LuScMn₄C₄ (F222, #22), +3.6% biaxial strain parallel to (001), zero out-of-plane strain | GGA-PBEsol | density of electronic states g(E) within roughly 0.2 eV on either side of the Fermi level 0.809 states/eV per atom | strain energy 46.80 meV/atom | half-trace of the in-plane stress tensor (compression negative) 18.00 GPa
BaPbBi₂ (Cmcm, #63), with the lattice vectors of BaSnBi₂ | HSE (remark: doubtful) | density of electronic states g(E) within roughly 0.2 eV on either side of the Fermi level 0.330 states/eV per atom
SrPtGe₂ (R-3m, #166) | r2SCAN+rVV10 | density of electronic states g(E) within roughly 0.2 eV on either side of the Fermi level 0.292 states/eV per atom | Fermi-surface average of vF 7.593 10⁵ m/s
CePdIn₂ (Cmcm, #63) | GGA-PBEsol (remark: doubtful: the average over energy may be far from the value at the Fermi level itself, and can even change the other way) | density of electronic states g(E) within roughly 0.2 eV on either side of the Fermi level 2.944 states/eV per atom
LiGa3 (Cmmm) | AM05 | density of electronic states g(E) within roughly 0.2 eV on either side of the Fermi level 0.339 states/eV per atom | Fermi-surface average of vF 11.53 10⁵ m/s
Ti2Ag (I4/mmm), -1.5% uniaxial strain along [001] | HSE | density of electronic states g(E) within roughly 0.2 eV on either side of the Fermi level 0.357 states/eV per atom | Fermi-surface average of vF 5.437 10⁵ m/s | strain energy 0.561 meV/atom | σ (uniaxial, tension positive) -0.640 GPa
HfAuGeSi (P4/nmm) | r²SCAN | density of electronic states g(E) within roughly 0.2 eV on either side of the Fermi level 0.393 states/eV per atom
V₃W₃RhGa (R3, #146) | MS2 | density of electronic states g(E) within roughly 0.2 eV on either side of the Fermi level 1.239 states/eV per atom
Sc5PdGe4 (P4/mmm) | HSE12+SOC | density of electronic states g(E) within roughly 0.2 eV on either side of the Fermi level 0.490 states/eV per atom
NiSi (P2₁/c, #14) | r²SCAN | density of electronic states g(E) within roughly 0.2 eV on either side of the Fermi level 0.385 states/eV per atom
tetrataenite (FeNi) | r²SCAN | density of electronic states g(E) within roughly 0.2 eV on either side of the Fermi level 0.556 states/eV per atom | Fermi-surface average of vF 5.450 10⁵ m/s | spin polarization ratio near the Fermi energy -53.53 % | maximum spin magnetic moment on a single atom 2.841 μB; vs expt.: FeNi (alloy, Fm-3m): ordered moment 2.6 μB (for Fe, neutron diffuse scattering)
CuIn5 (P4/mmm), -4.5% biaxial strain in the (100) plane | vdW-DF3-opt1 | density of electronic states g(E) within roughly 0.2 eV on either side of the Fermi level 0.414 states/eV per atom | half-trace of the in-plane stress tensor (compression negative) -2.535 GPa
HfZr2S3Te3 (Cm) | LDA | density of electronic states g(E) within roughly 0.2 eV on either side of the Fermi level 0.185 states/eV per atom
Ca₄MgIn₃ (R-3m, #166) | GGA-PBEsol | density of electronic states g(E) within roughly 0.2 eV on either side of the Fermi level 0.476 states/eV per atom | Voigt–Reuss–Hill shear modulus 22.39 GPa | Hill-averaged Young's modulus 55.56 GPa | C11 78.04 GPa | C12 19.75 GPa | C13 9.35 GPa
VCrIr₆ (P4/mmm, #123) | r²SCAN | density of electronic states g(E) within roughly 0.2 eV on either side of the Fermi level 0.664 states/eV per atom | spin polarization ratio near the Fermi energy 37.56 % | maximum spin magnetic moment on a single atom 2.419 μB | M_orb for the most magnetic atomic species 0.032 μB
BaRh₃Cd₂ (P6/mmm, #191) | HSE | density of electronic states g(E) within roughly 0.2 eV on either side of the Fermi level 0.463 states/eV per atom
MnB (I4₁/amd, #141) | AM05 | density of electronic states g(E) within roughly 0.2 eV on either side of the Fermi level 0.736 states/eV per atom | spin polarization ratio near the Fermi energy 25.78 % | maximum spin magnetic moment on a single atom 1.803 μB
Nb2TaMo6 (C2/m), -4.5% uniaxial strain along [100] | GGA-PBEsol | density of electronic states g(E) within roughly 0.2 eV on either side of the Fermi level 0.522 states/eV per atom | strain energy 29.89 meV/atom | σ (uniaxial, tension positive) -13.39 GPa
RuMo3 (P21/m), at 6 GPa | r²SCAN | density of electronic states g(E) within roughly 0.2 eV on either side of the Fermi level 0.847 states/eV per atom
Hf₂FeCo₂ (Immm, #71) | GGA-PBEsol | density of electronic states g(E) within roughly 0.2 eV on either side of the Fermi level 1.024 states/eV per atom | spin polarization ratio near the Fermi energy -17.77 % | maximum spin magnetic moment on a single atom 1.986 μB
CoCu₂Al₄ (Cmmm, #65) | WC | density of electronic states g(E) within roughly 0.2 eV on either side of the Fermi level 0.288 states/eV per atom
FePSe₄ (C2/m, #12) | PBEsol+SOC | density of electronic states g(E) within roughly 0.2 eV on either side of the Fermi level 0.441 states/eV per atom | maximum spin magnetic moment on a single atom 1.026 μB | maximum absolute m_orb over all atomic sites 0.044 μB
In3O (R-3c) | vdW-DF2 | density of electronic states g(E) within roughly 0.2 eV on either side of the Fermi level 0.310 states/eV per atom
Ta₂Fe₃Co (R-3m, #166), 120° magnetically ordered state | GGA-PBEsol | density of electronic states g(E) within roughly 0.2 eV on either side of the Fermi level 1.454 states/eV per atom | maximum spin magnetic moment on a single atom 0.517 μB | relative energy ΔE (FM start = 0) 43.23 meV per Fe atom
CoNi₃ (P-6m2, #187) | GGA-PBEsol (remark: doubtful: the average over energy may be far from the value at the Fermi level itself, and can even change the other way) | density of electronic states g(E) within roughly 0.2 eV on either side of the Fermi level 1.400 states/eV per atom
Cu₂Cd₂SSe₃ (Cmmm, #65) | PBEsol+D3(BJ) | density of electronic states g(E) within roughly 0.2 eV on either side of the Fermi level 0.508 states/eV per atom
Hf₂CrNi (P4/mmm, #123), with the lattice vectors of Hf₂CrPt | r²SCAN | density of electronic states g(E) within roughly 0.2 eV on either side of the Fermi level 1.010 states/eV per atom | Fermi-surface average of vF 2.968 10⁵ m/s | spin polarization ratio near the Fermi energy -29.39 % | Voigt–Reuss–Hill shear modulus 42.01 GPa | Hill-averaged Young's modulus 111.6 GPa | C11 179.5 GPa
LiAl₂B₆ (P6/mmm, #191) | r²SCAN | density of electronic states g(E) within roughly 0.2 eV on either side of the Fermi level 0.155 states/eV per atom
ordered Ge₀.₅Si₃.₅C (Imm2, #44), shear strain of +2.25% between the [010] and [001] directions | r2SCAN+SOC | density of electronic states g(E) within roughly 0.2 eV on either side of the Fermi level 0.051 states/eV per atom
La₄PdAg₃ (Pmm2, #25), biaxial ε∥ = -0.75%, (001) plane | vdW-DF2 | density of electronic states g(E) within roughly 0.2 eV on either side of the Fermi level 1.047 states/eV per atom
ScPd₂Ga₄ (R-3m, #166), +2% [11-20] uniaxial strain, lateral dimensions fixed | HSE | density of electronic states g(E) within roughly 0.2 eV on either side of the Fermi level 0.275 states/eV per atom | strain energy 3.399 meV/atom | σ (uniaxial, tension positive) 3.215 GPa
Ca₅Au₄Mg (P4/mmm, #123), +2.4% [001] uniaxial strain | SOGGA | density of electronic states g(E) within roughly 0.2 eV on either side of the Fermi level 0.674 states/eV per atom | strain energy 1.354 meV/atom | σ (uniaxial, tension positive) 0.681 GPa